Compound, Symmetry, Case, Method, Remark, Result, lab value
low-density amorphous InGaZnO4 (4.75 g/cm³), -, "In atom (bonded to 4 O; 3.81 Å from the defect) at interstitial H (charge +1; as a hydroxyl; nearest metals Ga at 2.4 Å, In at 2.7 Å, Zn at 2.9 Å, In at 2.9 Å and Zn at 3.2 Å)", LAK on r²SCAN geometries, "such values missed their lab check, which had only other elements; a learned potential made the glass", quadrupole coupling C_Q of ¹¹⁵In -329 MHz, -
hydrogen-passivated germanium (111) surface, -, "reaction SiHSiH3(g) + H* → SiH2(SiH3)* (insertion in a surface bond) at a surface Ge atom, A = 1.25 nm² per surface cell", rev-vdW-DF2//r²SCAN+rVV10, not checked against measurements; a structure isn't fully relaxed, reaction energy (from the separated reactants to the product) -2.92 eV, -
orthorhombic Y3Ge5, "Fdd2, No. 43", r2SCAN-optimized geometry with lattice parameters a < c < b, r²SCAN+SOC, -, "product ρλ of resistivity and mean free path (constant mean free path, along a) 37.1 ×10⁻¹⁶ Ω m²; product ρλ of resistivity and mean free path (constant mean free path, along b) 19.4 ×10⁻¹⁶ Ω m²; product ρλ of resistivity and mean free path (constant mean free path, along c) 60.8 ×10⁻¹⁶ Ω m²; product ρλ of resistivity and mean free path (constant mean free path, from the conductivity's mean over directions) 31.6 ×10⁻¹⁶ Ω m²", -
gaseous Ir(C4H6)⁻, -, "singlet, anion of: (butadiene)iridium", r²SCAN-D4//ωB97X-D3(BJ), -, electronic energy of the triplet relative to the singlet 0.24 eV, -
tetragonal molybdenum disilicide, "I4/mmm, No. 139", "glide by [100] on the (011) slip plane, interplanar spacing at the slip plane 0.98 Å, 2% biaxial compressive strain in the slip plane", DFT-r2SCAN, not checked against measurements, unstable stacking fault energy (relaxed only along the normal) 2188 mJ/m²; fraction of the slip at the energy's maximum (relaxed only along the normal) 0.5; greatest restoring stress (relaxed only along the normal) 24.78 GPa, -
H-terminated Si(110) except at the reaction site, -, "reaction SiHCl3(g) → SiCl3* + H* (dissociative adsorption) at two bonded surface atoms (bare Si and bare Si), A = 1.25 nm² per surface cell", transition-state theory on HSE06-D3(BJ)//r²SCAN+rVV10 with a CCSD(T) cluster correction, r2SCAN+rVV10 missed its lab check on barriers, "log10 of the rate of crossing the barrier in s⁻¹ (from the gas at 1 Torr, per free site, 400 °C) -1.5; log10 of the rate of crossing the barrier in s⁻¹ (from the gas at 1 Torr, per free site, 600 °C) -0.9; log10 of the rate of crossing the barrier in s⁻¹ (from the gas at 1 Torr, per free site, 800 °C) -0.4; log10 of the rate of crossing the barrier in s⁻¹ (from the gas at 1 Torr, per free site, 1000 °C) -0.1; log10 of the rate constant of crossing the barrier in s⁻¹ (from the adsorbed state, 400 °C) 6.4; log10 of the rate constant of crossing the barrier in s⁻¹ (from the adsorbed state, 600 °C) 7.6", -
clean W(110), -, "surface W atom (bonded to 10 W, and to Cl of the adsorbate; level with the adsorbate-free surface's top heavy atom; one of 10 alike) beside the adsorbed product of the step MoCl3* → MoCl2* + Cl* (earlier: MoCl5 dissociates at its bond to Cl, then the fragment gives Cl to the face), surface concentration Γ = 0.88 nm⁻²", r²SCAN on r²SCAN+rVV10 geometries, "one Cl had left the Mo atom beforehand, which the equation doesn't show; the product may have lower forms", "Bader charge of W (ground state) 0.16 e; Bader charge of W (with the core hole, counting its charge) -0.40 e; range of the initial-state W 4f7/2 shifts over the like atoms (highest less lowest) 0.19 eV", -
gaseous Ga(SiMe3)Cl2, -, -, PBE0-D3(BJ), -, dipole moment 4.71 D; HOMO energy -7.70 eV; calculated HOMO-LUMO gap 6.03 eV; zero-point energy 299.4 kJ/mol; standard entropy at 298 K 481 J/(mol K); harmonic wavenumber of the strongest infrared band 865 cm-1, -
adsorbed CH3C(CH2)C(C)CH2 on Ru(10-15), -, -, optB88-vdW//rev-vdW-DF2, the same calculation in rev-vdW-DF2 missed its lab check, formation energy (against CH4(g) and H2(g)) 3.61 eV, -
(01-12) GaF3 at the fivefold site, -, "reaction Ga* + 3 F* + 3 HCl(g) → Ga vacancy + GaCl3(g) + 3 HF(g) at a top Ga atom (originally bonded to 5 F), surface area of 2.01 nm² per cell", rev-vdW-DF2//r²SCAN+rVV10, r2SCAN+rVV10 missed its lab check on which materials etch, overall reaction energy per atom removed 2.62 eV, -
adsorbed CH3CH2CH2CH3 on Mo(110), -, -, r²SCAN+rVV10//rev-vdW-DF2, the same calculation in rev-vdW-DF2 missed its lab check, adsorption energy (negative if bound) -0.59 eV; formation energy (against CH4(g) and H2(g)) 1.62 eV, -
CH3CHI adsorbed on Rh(111), -, -, r²SCAN+rVV10//rev-vdW-DF2, "the same calculation in rev-vdW-DF2 missed its lab check; some starts fell apart, so it may be short-lived; the slab's lower magnetic state isn't used", "formation energy (against CH4(g), HI(g) and H2(g)) 2.01 eV", -
pair of neutral Zn and Ga atoms in vacuum, -, "lowest electronic state found, interaction energy divided by the bare nuclear Coulomb repulsion", scalar-relativistic r²SCAN, not checked against measurements, screening function (2 Å apart) 9.5e-05; screening function (2.2 Å apart) -2.42e-05; screening function (2.4 Å apart) -7.69e-05, -
dissociative ionization of gaseous SnH2(OH) into SnH(OH) + H⁺ + 2 e⁻ by electron impact, -, -, ωB97M-V//ωB97X-D3(BJ), not checked against measurements, thermochemical threshold energy at 0 K 14.96 eV, -
an isolated pair of neutral Sr and Sb atoms, -, "lowest electronic state found, spin-unrestricted", scalar-relativistic r²SCAN, -, net number of unpaired spins (0.3 Å apart) 5; net number of unpaired spins (0.35 Å apart) 3; net number of unpaired spins (0.4 Å apart) 3; net number of unpaired spins (0.45 Å apart) 3; net number of unpaired spins (0.5 Å apart) 5; net number of unpaired spins (0.6 Å apart) 3, -
aqueous [SbCl2(OH)(H2O)] complex, -, "seesaw-shaped, spin multiplicity 1", B3LYP-D4/C-PCM with 12 explicit outer waters, -, mean bond length from Sb to Cl 2.526 Å; mean bond length from Sb to hydroxide 2.000 Å; mean bond length from Sb to water 2.388 Å; number of hydrogen bonds donated to the outer waters 3; number of hydrogen bonds accepted from the outer waters 4, -
vapor-phase conversion of MoOCl4 and CO to MoCl4 and CO2 via oxygen transfer, -, -, PW6B95-D3(BJ)//ωB97X-D3(BJ), the same calculation in ωB97M-V missed its lab check on transition metals' reaction enthalpies, reaction enthalpy at 298 K -113.1 kJ/mol, -
clean TiN(100) surface, -, "tricarbonyl(1,3-cyclohexadiene)ruthenium adsorbed on a full inhibitor layer of pyridine (bound by pyridine → C5H4N* + ½ H2; 4.5 per nm²), less one molecule per cell,, A = 1.78 nm² per cell", transition-state theory on optB88-vdW//r²SCAN+rVV10, not checked against measurements; with estimated vibrations, log10 of the rate constant of molecular desorption in s⁻¹ (150 °C) 11.3; log10 of the rate constant of molecular desorption in s⁻¹ (250 °C) 12.6, -
Al-site Ru at the [1-10] symmetric tilt Σ3 (112) grain boundary in CsCl-type RuAl, -, "replacing Al at a distance of 1.4 Å from the grain-boundary plane, 0.87 nm² per antisite atom", DFT-r2SCAN, not checked against measurements; the host has moments that may be an artifact, segregation energy from a substitutional site in bulk RuAl (negative if bound) -0.12 eV, -
oxygen vacancy in a stack of (010)-oriented monoclinic HfO2 between two Pt(111) electrodes, -, "2.1 Å from the terminating plane of the electrode at interface 1, local bonding 2 Hf + 1 Pt, density per area 9.4×10¹³ cm⁻²", DFT-r2SCAN, one site in one model, "number of Bader electrons that the electrode gains from the defect 0.90; shortest distance across the vacancy, Hf-Pt 2.96 Å", -
an extra Ru atom in amorphous Ta3N5, -, "charge +3, mean over cells' lowest sites", DFT-r2SCAN, this method missed its lab check; a learned potential made the glass, distance from Ru to its nearest atom 1.96 Å, -
aqueous [Ru(C2H7O7P2)(H2O)5]²⁺ ion, -, "octahedral, doublet, ligand bound by 1 phosphoryl O, protonated at alcohol O and phosphoryl O ×3; ligand, in any protonation state: 1-hydroxyethane-1,1-diphosphonate", ωB97M-V/SMD//B3LYP-D4 with 12 explicit outer waters, -, total intrinsic atomic orbital charge on the outer waters 0.88 e, -
CHC-covered Al-terminated γ-TiAl(110), -, in-plane cell area 1.37 nm², RPBE//rev-vdW-DF2, not checked against measurements; the surface itself rearranges, "mean formation energy per adsorbate (8.8 per nm², against CH4(g) and H2(g)) 3.56 eV", -
monoclinic palladium bromide, "C2/c, No. 15", -, rev-vdW-DF2, has imaginary modes, volume 28 Å³/atom, volume 27.39 Å³/atom (diffraction)